Calculated properties

Task: estimate the PBE result for ZrPtGe$_2$(100) [Pmn2$_1$, #31] (film 8.2 angstroms in thickness).
Answer: mean nearest-neighbour (NN) spacing 2.617 angstrom, slab thickness between the outermost nuclei 6.585 angstrom and separation of the closest pair of atoms 2.495 angstrom

Task: estimate the HSEsol result for a nanosheet of bulk Janus 3R-MoSSe (N = 3 layers).
Answer: theoretical energy band gap 0.90 eV
Measurements on MoSSe (P3m1) find a band gap of 1.96 eV (film, 1 layer, 13 K, scanning tunnelling spectroscopy).

Task: estimate the SCAN result for LiSb [P4/mmm, #123] (remark: doubtful).
Answer: DOS within ~0.4 eV of E$_F$ 0.332 states/eV per atom

Q: What does HSE06@PBE give for a nanosheet of SnSSe [P2$_1$/m, #11] (1L nanosheet)?
A: The electron affinity is 5.00 eV.

Task: estimate the PBEsol result for In [Im-3m, #229] (remark: doubtful).
Answer: DOS within ~0.4 eV of E$_F$ 0.565 states/eV per atom

Q: What does PBEsol give for Sc$_3$GaInN$_5$ [Fmm2, #42]?
A: The electron band mass is 0.26 m0.

Q: What does HSEsol give for YAlO$_3$ [R-3c, #167]?
A: The theoretical minimum vertical band gap is 6.784 eV.

Task: estimate the GFN1-xTB (tight binding) result for an antimony dopant on a selenium site (Sb$_{\mathrm{Se}}$) (site 6 of 6) in SnPt$_3$S$_2$Se$_6$ [P3m1, #156] (substituted fraction x = 1/24).
Answer: DOS within ~0.4 eV of E$_F$ 0.274 states/eV per atom

Q: What does PBEsol give for In$_2$Al$_2$N$_3$As(010) [Cm, #8] (film 8.8 angstroms in thickness)?
A: The surface formation energy is 0.88 J/m^2.

Task: estimate the PBEsol result for the (0001) surface of beta-Si3N4 [P63/m] (5.9 Å film).
Answer: ionization energy 6.21 eV

Q: What does PBE give for zinc-blende CdTe(110) (film 6.9 angstroms in thickness)?
A: The electron affinity is 3.49 eV.
When CdTe (zinc blende, F-43m) is measured, the electron affinity is 4.3 eV.

Task: estimate the LDA result for Nb$_3$Te$_4$ [P6$_3$/m, #176].
Answer: DOS within ~0.4 eV of E$_F$ 0.451 states/eV per atom